DFT results

According to DFT (r2SCAN), GaZnAu6 (Fmmm) has a N(E) within ~0.4 eV of E_F of 0.263 states/eV per atom.

At the PBE0 level, Cd2Mg2Cs4Sb3P (Fmm2) (P = 1.5 GPa) shows a calculated electronic band gap of 1.57 eV.

According to DFT (PBEsol), Ir6WMoGe8 (R3) (P = 16 GPa) has a N(E) within ~0.4 eV of E_F of 0.546 states/eV per atom.

According to r²SCAN+rVV10, rhombohedral graphite (C) (R-3m) (under uniaxial strain of +1.5% in the [11-20] direction, other dimensions fixed) has a calculated electronic band gap of 0.00 eV. In experiments on unstrained C (diamond, Fd-3m), the band gap is 5.5 eV.

According to RPA@PBEsol, AlFe3Ge2 (P6/mmm) (ferromagnetic configuration) (remark: doubtful: it includes the strain energy of another functional's geometry) has an enthalpy of formation of -0.13 eV per atom.

According to DFT (PBEsol), ordered MgS0.25Se0.75 (P3m1) has a theoretical density of 3.017 g/cm^3, an average nearest-neighbor distance ⟨d_NN⟩ of 2.518 Å, a cell length a of 4.169 Å, a c of 13.39 Å and a ⟨d_NN⟩ (Mg site, 4-fold coordination) of 2.540 Å.

At the DD-RSH-CAM level, C2H6N4Se2 (P2_1/c) ((001) biaxial strain, ε = +1%) shows a calculated direct gap E_g,dir of 3.021 eV.

At the r²SCAN+D3(BJ) level, MgGeO3 (P21/m) (-3% uniaxial strain along [010]) shows a calculated electronic band gap of 4.05 eV. In experiments on unstrained MgGeO3 (Pbca), the optical gap is 5.68 eV (polycrystal, 295 K, diffuse reflectance).

According to r²SCAN+rVV10, Y2BaSe3 (P-3m1) (P-3m1 ordered phase) (remark: doubtful: it includes the strain energy of another functional's geometry) has an enthalpy of formation of -2.13 eV per atom.

According to rMS-RPBEl, ordered GaTe0.5Se0.5 (Ima2) ((001) biaxial strain, ε = -1.5%) has a cell volume per atom of 26.2 Å^3/atom.

According to r²SCAN+rVV10, BiInS (C2/m) (remark: doubtful: it includes the strain energy of another functional's geometry) has an enthalpy of formation of -0.45 eV per atom.

According to rev-vdW-DF2, PbSi4C3Ge2 (Imm2) has a cell volume per atom of 16.3 Å^3/atom.

At the vdW-DF-C09 level, TiCu6Al (Pmm2) shows a cell volume per atom of 12.2 Å^3/atom.

At the PBEsol+U level, WCuO3F2 (P2_1/m) (P = 16 GPa) shows a largest local spin magnetic moment μ_spin of 0.751 Bohr magnetons.

At the rev-vdW-DF2 level, LaFCl2 (R3m) (P = 8 GPa) shows a hole effective mass (harmonic mean over directions) of 0.866 mₑ.

According to DFT (PBEsol), Pt3Ni4Cu (I4/mmm) (at 5 GPa) has a cell length a of 3.713 Å, a c of 14.09 Å, a theoretical density of 15.11 g/cm^3, an average nearest-neighbor distance ⟨d_NN⟩ of 2.546 Å, a minimum first-shell distance around Cu of 2.535 Å and a maximum first-shell Cu–neighbour separation r_max of 2.626 Å.

According to TPSSh, BTe3O3F15 (P6_3/m) ((0001) biaxial strain, ε = -3%) has a calculated electronic band gap of 5.82 eV.

At the r²SCAN+D3(BJ) level, NbW3S4Se4 (Imm2) (+3% uniaxial strain along [001]) shows a cell volume per atom of 20.0 Å^3/atom.

According to GFN1-xTB (tight binding), TaNb2MoS8 (Pmm2) (at 1 GPa) (remark: doubtful: this method may have relaxed the cell to another structure than the given one) has a cell volume per atom of 16.5 Å^3/atom.

According to MACE-MPA-0 (machine-learned potential), CoFe2Ni3 (Cm) has a wavenumber of the lowest-lying optical phonon at the Brillouin zone centre (negative if imaginary) of 150.3 cm⁻¹.

At the DFT (r2SCAN) level, In3HgIr4 (P4/mmm) shows a N(E) within ~0.2 eV of E_F of 0.244 states/eV per atom.

At the AM05 level, Li3N (P6/mmm) ((0001) biaxial strain, ε = -2%) (remark: doubtful) shows a mean electronic dielectric constant ε_∞ of 5.944 and a polarization-averaged long-wavelength refractive index of 2.438. As measured, unstrained Li3N (P6/mmm) has a refractive index of 2.12 (at 589 nm).

At the r²SCAN+D3(BJ) level, He (Fm-3m) (P = 4.5 GPa) shows an electron effective mass of 0.83 mₑ.

At the HSE06+D3(BJ) level, C8H12O4 (P-1) (P = 6 GPa) shows a wavenumber of the lowest-lying optical phonon at the Brillouin zone centre (negative if imaginary) of 101.8 cm⁻¹.